Simulation summary

Formula & Space group & System & Theory & Remark & Result & lab value \\
\hline
Ni₂O₄Si & Fd-3m, no. 227 & - & DFT-PBEsol & without LO-TO splitting & top optical phonon 793 cm⁻¹ & highest zone-centre phonon = 849 cm⁻¹ (spinel, Raman) \\
AsTe₃Y₄ & Cmmm, no. 65 & - & HSE03 & - & density of states within about 0.2 eV of the Fermi level 0.381 states/eV per atom & - \\
anti-ThCr2Si2-type BiLa₂O₂ & - & under +1.12% shear between [001] and [100] & PET-OMAD-S (machine-learned potential) & - & lowest optical phonon at the zone centre (negative if imaginary) 45.58 cm⁻¹ & - \\
Al₂S₄Zn & R-3m, no. 166 & - & HSE06+D3(BJ) & - & calculated band gap 2.38 eV & Al2S4Zn (layered hexagonal): band gap = 4.36 eV \\